First-principles data

BaMnO3 (P63mc); vdW-DF2; volume: 14.6 Å³/atom; vs measured: BaMnO3 (P63/mmc): volume = 13.54 Å³/atom (diffraction)
bertrandite Be4Si2O9H2; r2SCAN+D4; volume: 8.8 Å³/atom; vs measured: volume = 8.94 Å³/atom (diffraction)
rock-salt PbTe (Fm-3m, no. 225); r²SCAN; volume: 34.9 Å³/atom; vs measured: volume = 33.36 Å³/atom (120 K, diffraction)
Mo2FeRbO8 (P-3m1, no. 164); LAK; volume: 17.4 Å³/atom
A15 V3Ge; GGA-PBEsol; volume: 13.0 Å³/atom; vs measured: volume = 13.61 Å³/atom (diffraction)
rock-salt NbC (Fm-3m); PET-OMat (a learned potential that was trained on PBE), at its own relaxed structure and not DFT's; volume: 11.4 Å³/atom; vs measured: volume = 11.16 Å³/atom (diffraction)
Zn3As2 (P42/nmc, no. 137); r2SCAN0; volume: 20.3 Å³/atom; vs measured: volume = 20.33 Å³/atom (diffraction)
rock-salt KCl (Fm-3m); vdW-DF2; volume: 31.9 Å³/atom; vs measured: volume = 31.15 Å³/atom (diffraction)
Tl-2212 (Cu2CaBa2Tl2O8); AM05; volume: 14.7 Å³/atom; vs measured: volume = 14.52 Å³/atom (diffraction)
phase II CsNO3; vdW-DF3-opt2; volume: 17.0 Å³/atom; vs measured: volume = 17.70 Å³/atom (diffraction)
Zn2MoO7Se (P21, no. 4); rVV10; volume: 14.3 Å³/atom; vs measured: volume = 13.87 Å³/atom (293 K, diffraction)
RbBi2 (Fd-3m); r2SCAN0; volume: 36.9 Å³/atom
Ti2GeC MAX phase; r2SCAN+D3; volume: 13.1 Å³/atom
L12 Mn3Ir (Pm-3m); HSE06+D3; volume: 14.4 Å³/atom
AlB2-type HfB2; vdW-DF2; volume: 10.3 Å³/atom; vs measured: volume = 9.90 Å³/atom (diffraction)
CaWO4 (I41/a); PET-OMATPES (a learned potential that was trained on r2SCAN), at its own relaxed structure and not DFT's; volume: 13.1 Å³/atom; vs measured: volume = 13.03 Å³/atom (diffraction)
SnCs2I6 (Fm-3m, no. 225); r2SCAN0; volume: 45.6 Å³/atom; vs measured: volume = 43.67 Å³/atom (293 K, diffraction)
natrotantite (Ta4Na2O11); rVV10; volume: 12.5 Å³/atom; vs measured: volume = 11.99 Å³/atom (diffraction)
Sn2Co3S2 (R-3m, no. 166); optB88-vdW; volume: 15.8 Å³/atom; vs measured: volume = 15.54 Å³/atom (diffraction)
chalcopyrite InAgTe2; vdW-DF2; volume: 38.6 Å³/atom; vs measured: volume = 33.02 Å³/atom (diffraction)
perovskite ScNdO3; r²SCAN; volume: 13.0 Å³/atom; vs measured: volume = 12.91 Å³/atom (diffraction)
CrB-type YSi; HSEsol; volume: 21.1 Å³/atom
chalcopyrite LiInTe2 (I-42d); r2SCAN+rVV10; volume: 32.7 Å³/atom
orthorhombic BeSiN2 (Pna21, no. 33); r2SCAN+D3; volume: 8.2 Å³/atom; vs measured: volume = 8.36 Å³/atom (diffraction)